Computed values

## K2MgSiTe4 (I-4)
PET-MAD-S 1.6 (machine-learned potential) results
minimum optical phonon frequency ω_min at the Γ point (imaginary modes negative): 32.94 cm⁻¹

## Ge7Si (P-4m2), at 2 GPa
HSE06 results
remark: without LO-TO splitting
ω_max(Γ): 414 cm⁻¹

## LuMo5 (P4/mmm), -1% uniaxial strain along [100]
PET-OMAD-S (machine-learned potential) results
remark: without LO-TO splitting
ω_max(Γ): 250 cm⁻¹

## CsCl-type LaZn
r2SCAN results
density of states N(E) averaged over approximately EF ± 0.2 eV: 1.016 states/eV per atom
mean magnitude of the group velocity on the Fermi surface: 4.029 10⁵ m/s

## HgSe2Zn (Cm)
M08-SO results
calculated bandgap energy: 2.3 eV

## BrNTh (P4/nmm), -1% biaxial strain in the (001) plane
HSE06 results
remark: doubtful: it relaxed to a cell whose proportions differ from the given one's by over 8%
calculated min. direct gap: 4.159 eV
energy relative to the unstrained structure: 2.605 meV atom⁻¹
mean in-plane normal stress in the tension-positive convention: -1.740 GPa

## FeIr2Rh (I-4m2), at 6 GPa
PET-OMat-S (machine-learned potential) results
minimum optical phonon frequency ω_min at the Γ point (imaginary modes negative): 143.1 cm⁻¹

## Al3BaMg (I-4m2), on the lattice of BaMgGa3
AM05 results
density of states N(E) averaged over approximately EF ± 0.2 eV: 0.363 states/eV per atom

## BaHgSb2Sr (Cmc21)
PBEsol+D3(BJ) results
remark: without LO-TO splitting
ω_max(Γ): 174 cm⁻¹

## GeSi (R-3m)
v2-sregTM results
calculated bandgap energy: 0.5 eV
measured: Si0.5Ge0.5 (alloy, amorphous): optical gap = 1.45 eV (film, hydrogenated a-Si,Ge:H, about 50 at.% Ge, glow discharge, Tauc plot)

## stibnite-type Bi2S3
r2SCAN+D3(BJ) results
unit cell dimension a: 11.36 Å
unit cell dimension b: 3.982 Å
c lattice constant: 11.07 Å
volumetric mass density: 6.820 g/cm3
average nearest-neighbor distance: 2.653 Å
shortest S–neighbor distance in the first coordination shell: 2.607 Å
measured: a = 11.269, b = 3.972, c = 11.129 Å (diffraction, on the paper's own axes), density = 6.78 g/cm³ (bismuthinite)

## Al4Se3SCl4 (P3m1)
rSCAN results
remark: doubtful: it includes the strain energy of another functional's geometry
ΔEf: -1.4 eV atom⁻¹

## Ba2La4SO7 (R3m), +1.5% biaxial strain in the (0001) plane
GAM results
atomic volume: 23 Å³/atom

## MgFeNi2C (P4/mmm), -1.5% uniaxial strain along [100], other dimensions held
PBEsol results
calculated bandgap energy: 0.0 eV

## AuPbPr (P63mc)
HSEsol results
density of states N(E) averaged over approximately EF ± 0.2 eV: 0.104 states/eV per atom
spin polarisation near the Fermi level: 66.32 %
largest single-site spin moment (m_max): 2.017 μB

## Au3Ag2 (I4/mmm)
PET-OMAD-S (machine-learned potential) results
atomic volume: 17 Å³/atom